[DFT (LDA)] Cs2AgBiCl6 double perovskite (Fm-3m) (remark: doubtful: it includes the strain energy of another functional's geometry): formation energy from the elements = -1.50 eV/atom
[HISS] monoclinic RbLiMg3O4 (Cm): calculated energy band gap = 6.21 eV
[DFT (r2SCAN)] tetragonal TmBi2O4Br (P4/mmm), -1.5% isotropic strain within the (001) plane: V/N = 16.9 A^3/atom [expt.: unstrained TmBi2O4Br (P4/mmm): volume = 16.95 Å³/atom (diffraction)]
[DFT-PBEsol] cubic Y6AlGaC2 (Fm-3m): formation energy from the elements = -0.49 eV/atom
[hybrid DFT (HSE06)] Sn2Ge3S2Te3 (Cm), -1% uniaxial strain along [100]: mean transverse strain ε_trans = 0.175 %
[DFT-PBEsol] rhombohedral In3Ga4P6As (R3m), (0001)-plane biaxial strain: +3%, cell clamped out of plane (remark: without LO-TO splitting): top zone-centre optical mode = 354 cm⁻¹
[hybrid DFT (HSE06)] Al2B5N6P (R3m): V/N = 7.9 A^3/atom
[HISS+SOC] monoclinic GeSiC (Cm): electronic DOS in a window of about ±0.2 eV centered on the Fermi energy = 0.026 states/eV per atom
[PET-OMAD-S (machine-learned potential)] VCr (Pm-3m): bulk modulus B_0 = 210 GPa
[rSCAN] monoclinic CsInCl2 (C2/c) (remark: doubtful: it includes the strain energy of another functional's geometry): formation energy from the elements = -1.57 eV/atom
[DFT (r2SCAN)] InGaAl2N4 (C2/m), at 12 GPa (remark: without LO-TO splitting): top zone-centre optical mode = 750 cm⁻¹
[DFT (LDA)] AuAlS2 (R-3m): V/N = 18.6 A^3/atom